ScRh3Si7 (R-3c): theory against experiment

Volume
- lab: 14.56 Å³/atom (diffraction)
- calculated, DFT-r2SCAN: 14.59 Å³/atom

Lattice constant c
- lab: 19.691 Å (X-ray diffraction)
- calculated, DFT-r2SCAN: 19.63 Å

Lattice constant a
- lab: 7.506 Å (X-ray diffraction)
- calculated, DFT-r2SCAN: 7.528 Å

Density
- lab: 5.706 g/cm³ (from lattice constants, X-ray diffraction)
- calculated, DFT-r2SCAN: 5.69 g/cm³